DFT results

[r2SCAN meta-GGA] Mg2SiO4 in P-3m1, no. 164, biaxially strained by -1.6% in the (0001) plane: hole effective mass mh* harmonically averaged over directions = 3.494 m0, strain energy = 4.779 meV/atom, mean in-plane stress σ∥ (positive = tensile) = -4.326 GPa
[r2SCAN meta-GGA] cadmium mercury telluride CdHg3Te4 in Pmn2_1, no. 31, biaxially strained by -2.25% in the (001) plane: strain energy = 8.668 meV/atom, mean in-plane stress σ∥ (positive = tensile) = -1.722 GPa
[PET-OMat-S (machine-learned potential)] hafnium indium gallium nitride Hf6InGaN in P3m1, no. 156: elastic stiffness constant C44 = 53.54 GPa, Voigt-Reuss-Hill Poisson ratio ν_VRH = 0.301, polycrystalline longitudinal sound velocity = 3.984 km s⁻¹, polycrystalline transverse sound velocity = 2.124 km s⁻¹, Debye temperature (elastic) = 265.0 K
[PET-OMat-S+D3(BJ) (machine-learned potential)] Na3TaF8 in C2/c, -2% biaxial strain in the (100) plane: strain energy = 2.438 meV/atom, mean in-plane stress σ∥ (positive = tensile) = -1.636 GPa
[DFT-LDA] Y-Au-Sn-Al compound YAu2SnAl in P4/nmm, no. 129 (remark: doubtful): near-Fermi-level density of states (DOS, window half-width ≈ 0.2 eV) = 0.300 states/eV per atom
[HSE06 hybrid DFT] cubic Mn3Ga in Fm-3m, no. 225, at 1.5 gigapascals: near-Fermi-level density of states (DOS, window half-width ≈ 0.2 eV) = 0.316 states/eV per atom, spin polarization around the Fermi energy = -7.70 %, maximum atom-resolved spin moment = 4.395 μB [observed: Mn3Ga (I4/mmm) at ambient pressure: ordered moment = 3 μB (powder, for Mn, neutron diffraction)]
[PET-OMat-S (machine-learned potential)] Ti-Ru-Rh-In compound TiRuRhIn in F-43m, no. 216: polycrystalline longitudinal sound velocity = 5.492 km s⁻¹, polycrystalline transverse sound velocity = 2.908 km s⁻¹, Debye temperature (elastic) = 386.3 K
[r2SCAN meta-GGA] indium aluminum oxide InAlO3 in R3c, no. 161, -3% (10-10) biaxial strain, out-of-plane dimension fixed: low-frequency dielectric constant = 12.5
[r2SCAN meta-GGA] Mo-Al compound Mo6Al7 in R-3m, no. 166, uniaxially strained by -2% along [0001]: near-Fermi-level density of states (DOS, window half-width ≈ 0.4 eV) = 0.521 states/eV per atom, strain energy = 6.426 meV/atom, stress along the uniaxial loading direction (positive for tension) = -6.964 GPa
[vdW-DF3-opt2] calcium lead iodide Ca2PbI6 in P-31m, no. 162: elastic stiffness constant C33 = 18.88 GPa, elastic stiffness constant C44 = 6.07 GPa, Voigt-Reuss-Hill Poisson ratio ν_VRH = 0.274
[DD-PBE0] rubidium tungsten oxide Rb4WO5 in I4, no. 79: theoretical lowest direct band-gap energy E_dir = 5.958 eV
[OFR2] YCuZnGa2 in I4mm: near-Fermi-level density of states (DOS, window half-width ≈ 0.2 eV) = 0.375 states/eV per atom
[DFT (PBEsol)] barium fluoride BaF2 in P4/nmm, no. 129: volume = 17.7 Å^3/atom [observed: BaF2 (Fm-3m): volume = 19.86 Å³/atom (diffraction)]
[HSE06 hybrid DFT] CsBrF6 in R-3m, no. 166: theoretical lowest direct band-gap energy E_dir = 5.337 eV
[SevenNet-0 (machine-learned potential)] cadmium strontium manganese oxide CdSr2MnO5 in Immm, no. 71 (remark: not the ground state): volume = 14.0 Å^3/atom
[LDA+SOC] tungsten sulfide WS2 in P-6m2, no. 187, at 4.5 gigapascals: hole effective mass mh* harmonically averaged over directions = 0.816 m0 [observed: WS2 (single-layer 2H, P63/mmc): hole mass = 0.45 m_e (monolayer, doped, 85 K, ARPES)]
[MACE-MPA-0 (machine-learned potential)] zirconium titanium oxide Zr3TiO8 in Cmmm, no. 65: volume = 12.6 Å^3/atom
[HSE06 hybrid DFT] NaLiZnS2 in P3m1: electron effective mass = 0.23 m0
[PBEsol+DMFT] rubidium chromium vanadium chloride RbCrVCl6 in P-31c, no. 163, biaxially strained by +1% in the (0001) plane: largest screened d-shell local moment in the paramagnetic phase = 3.004 μB, largest instantaneous d-shell moment m_inst = 3.125 μB
[DFT-LDA] Ni-Ag-Pd-In compound NiAgPd2In2 in P3m1, no. 156, cell parameters taken from NiAgCu2In2: near-Fermi-level density of states (DOS, window half-width ≈ 0.2 eV) = 0.426 states/eV per atom
[DFT (PBEsol)] Ti-Co compound TiCo8 in I4/mmm, no. 139: a-axis length = 7.436 Å, c = 3.496 Å, ρ_calc = 8.923 g cm⁻³, mean nearest-neighbor separation = 2.397 Å, minimum first-shell distance around Ti = 2.525 Å, longest Ti bond length in the first coordination shell = 2.526 Å
[PET-OMat-S (machine-learned potential)] Ru-Rh-Ni-Al compound Ru4Rh2NiAl7 in C2/m, no. 12 (remark: without LO-TO splitting): top zone-centre optical mode = 362 cm⁻¹
[HSE06+D3(BJ)] C10H24P2O4 in C2/m: theoretical E_gap = 4.84 eV
[MS-B86bl] BaPbScTiO6 in F-43m, no. 216 (remark: doubtful): formation energy = -2.47 eV atom⁻¹